Compound & Space group & Case & Method & Result & experimental value \\
\hline
TiAgGa & P6$_3$/mmc, hexagonal & +1% biaxial strain in the (0001) plane & r2SCAN meta-GGA & lattice parameter along the a axis 4.468 angstrom; lattice parameter c 5.732 angstrom; ρ$_{calc}$ 7.554 g/cm3; mean distance to the closest neighbouring atom 2.675 angstrom; shortest Ag–neighbor distance in the first coordination shell 2.580 angstrom; maximum distance from Ag to its first-shell neighbors 2.951 angstrom & - \\
Mg$_4$Pt$_2$GaGe & P-6m2, hexagonal & - & DFT-LDA & density of states N(E) averaged over approximately E$_F$ ± 0.2 eV 0.163 states/eV per atom & - \\
ordered ScTe$_{0.5}$S$_{0.5}$ & P4/mmm, tetragonal & - & DFT (PBEsol) & B$_0$ 83 GPa & - \\
Zr$_3$NbAl$_2$N$_2$ & P3m1, trigonal & - & r2SCAN meta-GGA & mean atomic volume 15.8 A^3/atom & - \\
galena (lead sulfide) & Fm-3m, cubic & - & r2SCAN+SOC & mean atomic volume 26.5 A^3/atom & volume = 26.15 Å³/atom (diffraction) \\
Pb3SSe2 & P-3m1 & +0.75% biaxial strain in the (0001) plane & DFT-LDA & strain energy per atom 0.796 meV atom⁻¹; average in-plane stress (σ$_{xx}$ + σ$_{yy}$)/2 (tensile > 0) 0.645 GPa & - \\
ordered Cd$_{0.75}$Zn$_{0.25}$S$_{0.25}$Se$_{0.75}$ & P3m1, trigonal & -0.75% uniaxial strain along [1-100] & OFR2 & calculated E$_g$ (direct) 0.692 eV & - \\
Hg$_2$PoTe & P4/mmm, tetragonal & - & MS-B86bl & calculated bandgap 0.00 eV & - \\